Simulation summary

Q: What does MACE-MPA-0+D3(BJ) (machine-learned potential) give for ordered PbZr0.5Ti0.5O3 in No. 25?
A: The lowest optical-branch frequency at the BZ center (negative for an imaginary mode) is 17.76 1/cm.

Task: estimate the MACE-MPA-0 (machine-learned potential) result for bismuth oxytelluride (Bi2O2Te) in No. 160 (remark: doubtful: it includes the strain energy of another functional's geometry).
Answer: formation energy -0.8 eV per atom

Task: estimate the GGA-PBE result for GaI3O9 in No. 173 ((0001)-plane biaxial strain: +2.4%).
Answer: me* 0.96 m0

Task: estimate the PBE+D3(BJ) result for WVS2Se2 in No. 187 (under uniaxial strain of +2% in the [1-100] direction, other dimensions fixed).
Answer: mean nearest-neighbour (NN) spacing 2.446 angstrom, shortest center-to-vertex distance in the S coordination polyhedron 2.366 angstrom and distance from sulfur to the furthest atom in its first coordination sphere 2.381 angstrom

Q: What does GGA-PBE give for hafnium indium carbide MAX phase?
A: The volume per atom is 18 Å^3/atom.

Q: What does DFT-LDA give for GeSiN2O in No. 4 (+2.4% equibiaxial strain in (001), other strain components zero)?
A: The me* is 0.42 m0.

Task: estimate the HSE06@PBE result for MgCd3Zn2S6 in P3m1 (-1.5% uniaxial strain along [1-100]).
Answer: calculated E_gap 2.2 eV

Q: What does GGA-PBE give for Ga2AlAs3 in P63mc?
A: The hole effective mass (harmonic mean over directions) is 0.107 m0.

Task: estimate the HSE03 result for strontium titanium manganese oxide (Sr2TiMnO6) in No. 123 (+2% uniaxial strain parallel to [100]) (remark: not the ground state).
Answer: net magnetization 0.3 Bohr magnetons per atom

Task: estimate the PW91 result for NiAg in R-3m (at 1.5 GPa).
Answer: net magnetization 0.1 Bohr magnetons per atom

Task: estimate the GGA-PBE result for ordered YIn0.5Ga0.5O3 in No. 187 (pressure: 8 GPa).
Answer: volume per atom 13 Å^3/atom

Task: estimate the GGA-PBEsol result for PbBiO2Cl in Cmcm (-3% biaxial strain in the (100) plane).
Answer: volume per atom 18 Å^3/atom
In the lab, unstrained PbBiO2Cl (Cmcm) shows a volume of 19.49 Å³/atom (diffraction).

Q: What does GW (G₀W₀@PBE) give for ordered Si0.5Ge0.5 in No. 51 (-2.4% uniaxial strain parallel to [001])?
A: The calculated E_gap is 0.7 eV.
Experimentally, Si0.5Ge0.5 (alloy, amorphous) has an optical gap of 1.45 eV (film, hydrogenated a-Si,Ge:H, about 50 at.% Ge, glow discharge, Tauc plot).

Q: What does GGA-PBEsol give for L10 PtPd?
A: The volume per atom is 15 Å^3/atom.

Task: estimate the GGA-PBE result for tantalum manganese boride (TaMn3B4) in No. 6.
Answer: volume per atom 9 Å^3/atom

Q: What does GGA-PBE give for tetragonal VIr (+1.5% equibiaxial strain in (001), other strain components zero) (remark: without LO-TO splitting)?
A: The highest optical phonon frequency at Γ is 207 1/cm.

Q: What does WC give for TiTaCN in No. 123 (remark: without LO-TO splitting)?
A: The highest optical phonon frequency at Γ is 627 1/cm.

Task: estimate the DFT-LDA result for potassium silver indium telluride (KAgIn2Te4) in No. 82.
Answer: me* 0.07 m0

Q: What does DFT-LDA give for hcp palladium?
A: The lowest optical-branch frequency at the BZ center (negative for an imaginary mode) is 75.89 1/cm.

Q: What does HSE03 give for SrCaSn2O6 in Fm-3m?
A: The calculated E_gap is 3.0 eV.

Q: What does DFT-LDA give for ordered WSe1.5Te0.5 in No. 187 (P3m1 ordering, 15% unlike pairs)?
A: The calculated E_gap is 0.4 eV.

Q: What does DFT-LDA give for ordered CoGe1.75Si0.25 in No. 5 (-0.75% uniaxial strain parallel to [100])?
A: The calculated E_gap is 0.0 eV.

Task: estimate the GGA-PBEsol result for CuAu-I ordered Ga0.5In0.5As (remark: without LO-TO splitting).
Answer: highest optical phonon frequency at Γ 237 1/cm

Task: estimate the PBE+D3(BJ) result for Al6P2As3Sb in Cm.
Answer: calculated smallest direct gap 1.329 eV